* YInSc₂O₆ (R32, No. 155), at 16 GPa: PET-OMat-S (machine-learned potential) atomic volume 11.6 A^3/atom
* MgAg₂In (Fm-3m, No. 225): r2SCAN ρ 7.875 g/cm^3, mean distance to the closest neighbouring atom 2.897 Å, length of lattice vector a 6.689 Å, ⟨d_NN⟩ (In site, 8-fold coordination) 2.897 Å
* rock-salt HfN (Fm-3m): WC atomic volume 11.4 A^3/atom; vs measured: volume 11.53 Å³/atom (diffraction)
* Na₄Cd₂CS₂ (P4/mmm, No. 123), on the lattice of Na4Mg2CS2: LDA near-Fermi-level density of states (DOS, window half-width ≈ 0.2 eV) 0.376 states/eV per atom